Computed values

DFT (PBEsol) run on Mg2SnSe3 (Immm), on the lattice of Mg2SnS3 finished: lowest zone-center optical phonon frequency (negative if imaginary) = 67.84 cm⁻¹
DFT (LDA) run on TaWS4, ultrathin sheet, biaxially strained in plane by +1.5% finished: DOS within ~0.2 eV of EF = 0.388 states/eV per atom, E_strained − E_unstrained = 7.402 meV/atom, average in-plane stress (tensile positive) = 2.523 N/m
DFT (r2SCAN) run on CuAl (Pm-3m) finished: V/N = 12.9 Å³ per atom [observed: CuAl (C2/m): volume = 14.03 Å³/atom (diffraction)]
DFT (PBE) run on GaAl2AsSb2 (P3m1, no. 156), -0.75% equibiaxial strain in (0001) (remark: without LO-TO splitting) finished: top zone-centre optical mode = 344 cm⁻¹
WC run on HfZrO4 (P-4m2), +3% uniaxial strain along [001], other dimensions held finished: average electron effective mass = 0.95 m0
DFT (PBEsol) run on MgZn (P-6m2) finished: V/N = 17.2 Å³ per atom
MACE-MPA-0 (machine-learned potential) run on BaAuInAs2 (P3m1, no. 156) finished: bulk elastic modulus = 42 GPa
DFT (PBE) run on Sn3SiGe4 (P3m1), +3% uniaxial strain along [0001] finished: V/N = 28.3 Å³ per atom
revPBE run on HfN (P6_3/mmc, no. 194) (remark: doubtful: it includes the strain energy of another functional's geometry) finished: formation energy per atom = -1.72 eV atom⁻¹ [observed: HfN (Fm-3m): formation enthalpy = -374 kJ/mol (298 K)]
SevenNet-l3i5 (machine-learned potential) run on LiGaO2 (P3m1, no. 156) finished: V/N = 11.1 Å³ per atom [observed: LiGaO2 (Pna21): volume = 10.75 Å³/atom (diffraction)]
B3LYP run on W3MoS8 (P-6m2, no. 187), uniaxial strain ∥ [0001]: +2.4% finished: calculated smallest valence-to-conduction band gap at the same k-point = 2.522 eV [observed: Mo0.25W0.75S2 (alloy, P63/mmc): band gap = 2.27 eV (1 layer, 300 K, scanning tunnelling spectroscopy)]
DFT (PBEsol) run on CoIrNi2Si8 (R-3m), -2% uniaxial strain along [0001] finished: average strain perpendicular to the loading direction = 0.574 %
DFT (PBE) run on rutile (TiO2), -1.5% equibiaxial strain in (100) finished: E_strained − E_unstrained = 4.792 meV/atom, average in-plane stress (tensile positive) = -4.773 GPa
PBE+U run on Cs2RbCo3F9 (P6_3/mmc, no. 194) finished: formation energy per atom = -2.63 eV atom⁻¹
DFT (r2SCAN) run on In2Al8P5Sb5 (Cm, no. 8), [010] axis strained by +4.5%, remaining dimensions unchanged finished: mean nearest-neighbour (NN) spacing = 2.494 angstrom, minimum distance from In to its nearest neighbors = 2.585 angstrom, d_max from In to its first coordination shell = 2.822 angstrom
GFN1-xTB (tight binding) run on Zr2S3Se (P-6m2) (remark: doubtful: it relaxed to a cell whose proportions differ from the given one's by over 8%) finished: lowest zone-center optical phonon frequency (negative if imaginary) = 17.66 cm⁻¹